Calculated properties

CaMnAl6 (P4/mmm); r²SCAN (remark: doubtful); volume 19.3 Å³/atom
hexagonal WMo₂Se₆ (No. 187); GFN1-xTB (tight binding) (remark: doubtful: it relaxed to a cell whose proportions differ from the given one's by over 8%); volume 20.1 Å³/atom
orthorhombic PbHgSe₂ (No. 38); r2SCAN+rVV10; volume 26.3 Å³/atom
cubic CO₂ (No. 205); BEEF-vdW; volume 16.1 Å³/atom [experiment: volume = 14.82 Å³/atom (150 K, diffraction)]
Pb2ZnTcO6 (I4/m); r²SCAN; volume 12.5 Å³/atom
Ga8P7Sb (I-42m), -0.8% biaxial strain in the (001) plane; r²SCAN; volume 21.0 Å³/atom
rhombohedral Sc₆WO₁₂ (No. 148), (0001)-plane biaxial strain: -1.2%; GGA-PBEsol; volume 11.1 Å³/atom [experiment: unstrained Sc6WO12 (R-3): volume = 11.66 Å³/atom (diffraction)]
triclinic CsGeTaS₅ (No. 2), under an applied pressure of 2 GPa; PET-OMat-S (machine-learned potential); volume 25.5 Å³/atom
orthorhombic CoRuCrO₄ (No. 74); PBE+U; volume 10.9 Å³/atom
orthorhombic B₄BiAsSb₂ (No. 38), (001)-plane biaxial strain: -1.6%; HSE; volume 17.0 Å³/atom
hexagonal TlSb₂ (No. 191); GGA-PBEsol; volume 27.4 Å³/atom
orthorhombic In₃GaAs₂Sb₂ (No. 25), -1% [010] uniaxial strain; PET-OMat-S (machine-learned potential); volume 31.3 Å³/atom
tetragonal Cu₃AlS₄ (No. 121); r²SCAN; volume 17.9 Å³/atom
A15 Ta; r²SCAN; volume 18.6 Å³/atom [experiment: Ta (P-421m): volume = 18.44 Å³/atom (295 K, diffraction)]
monoclinic Ni₂AgCu₂Al₅ (No. 12), (010)-plane biaxial strain: -2.4%; GGA-PBEsol; volume 13.4 Å³/atom
triclinic C₁₄H₁₄I₂N₂OZn (No. 2); r2SCAN+D3(BJ)-ATM; volume 12.5 Å³/atom
alpha-Y₂Si₂O₇, +0.5% [001] uniaxial strain; PET-OMAD-S (machine-learned potential); volume 11.9 Å³/atom [experiment: unstrained Y2Si2O7 (P-1): volume = 11.89 Å³/atom (diffraction)]
tetragonal Mo₁₀B₄AsP (No. 97), -1% [100] uniaxial strain; GGA-PBEsol; volume 12.3 Å³/atom
cubic CsVN₂ (No. 227), +1% [110] uniaxial strain; HSE; volume 17.8 Å³/atom
cubic YNiZn₄ (No. 216); r²SCAN; volume 15.7 Å³/atom
rhombohedral NaYCl₂Br₂ (No. 160); PET-OMat-S (machine-learned potential); volume 28.7 Å³/atom
orthorhombic LaFeO₃ (No. 74); MACE-MPA-0 (machine-learned potential); volume 12.6 Å³/atom [experiment: LaFeO3 (Pnma): volume = 12.14 Å³/atom (275 K, diffraction)]
hexagonal Hf₄SnC₂As (No. 187); GGA-PBEsol; volume 16.2 Å³/atom
triclinic BaSc₂Te₄O₁₂ (No. 2), -1.2% [100] uniaxial strain; PET-OMat-S (machine-learned potential); volume 17.6 Å³/atom